{"formula": "In2AlGaN4", "sg": "Pm", "xc": "PET-OMat-S (machine-learned potential)", "V/N [Å³ per atom]": 13.4}
{"formula": "bcc Fe", "xc": "DFT-r2SCAN", "elastic tensor component C12 [GPa]": 155.9, "elastic tensor component C44 [GPa]": 99.69, "largest on-site spin moment [μ_B]": 2.693, "Voigt-Reuss-Hill Poisson ratio ν_VRH": 0.336, "longitudinal sound velocity vl (polycrystalline) [km/s]": 5.815, "transverse elastic wave velocity in the polycrystal [km/s]": 2.888, "measured": "C12 = 141 GPa (α, bcc, single crystal, 298 K), C44 = 116 GPa (bcc, 250 K), ordered moment = 2.2 μB (for Fe, neutron scattering), Poisson's ratio = 0.28 (α, bcc), longitudinal speed of sound = 5950 m/s, or 5.95 km/s (293 K), transverse speed of sound = 3.23 km/s (293 K, isotropic solid)"}
{"formula": "Ca2ZrTiO6", "sg": "P4/mmm", "xc": "DFT-r2SCAN", "remark": "doubtful", "average electron effective mass [m0]": 0.72}
{"formula": "InBN2", "sg": "R3m", "case": "under 1 GPa", "xc": "HSE06@PBE", "calculated Eg^dir [eV]": 1.903}
{"formula": "alpha-MnS", "sg": "Fm-3m", "xc": "DFT-PBEsol", "remark": "not the ground state", "electronic DOS in a window of about ±0.2 eV centered on the Fermi energy [states/eV per atom]": 0.541, "mean Fermi velocity ⟨vF⟩ [10⁵ m/s]": 5.547, "spin polarization near the Fermi level [%]": -8.64, "largest on-site spin moment [μ_B]": 4.080, "measured": "ordered moment = 5 μB (α, for Mn, 4.2 K)"}
{"formula": "Ca2AlTaO6", "sg": "I4/m", "case": "under uniaxial strain of -3% in the [100] direction, other dimensions fixed", "xc": "DFT (LDA)", "strain energy [meV/atom]": 10.91, "uniaxial normal stress (compression negative) [GPa]": -10.62}
{"formula": "LaAlO3", "sg": "Imma", "case": "uniaxially strained by +2% along [001]", "xc": "vdW-DF", "calculated Eg^dir [eV]": 3.903, "measured": "unstrained LaAlO3 (perovskite, R-3c): band gap = 5.6 eV"}
{"formula": "AlB3N4", "sg": "C2/m", "case": "+1% (001) biaxial strain", "xc": "PBE0@PBE", "calculated band gap [eV]": 4.75}
{"formula": "TiWCN", "sg": "R3m", "xc": "PET-OMat-S (machine-learned potential)", "remark": "without LO-TO splitting", "highest phonon wavenumber at q = 0 (without LO–TO splitting) [cm^-1]": 703}
{"formula": "CuSn3O4", "sg": "P4mm", "case": "+0.5% biaxial strain in the (001) plane", "xc": "DFT (LDA)", "electronic DOS in a window of about ±0.2 eV centered on the Fermi energy [states/eV per atom]": 0.224}
{"formula": "TaVS5", "sg": "I4mm", "xc": "PET-MAD-S 1.6 (machine-learned potential)", "remark": "without LO-TO splitting", "highest phonon wavenumber at q = 0 (without LO–TO splitting) [cm^-1]": 465}
{"formula": "Pb4CCl4", "sg": "I4/mmm", "xc": "revTPSS", "remark": "doubtful", "electronic DOS in a window of about ±0.2 eV centered on the Fermi energy [states/eV per atom]": 0.275}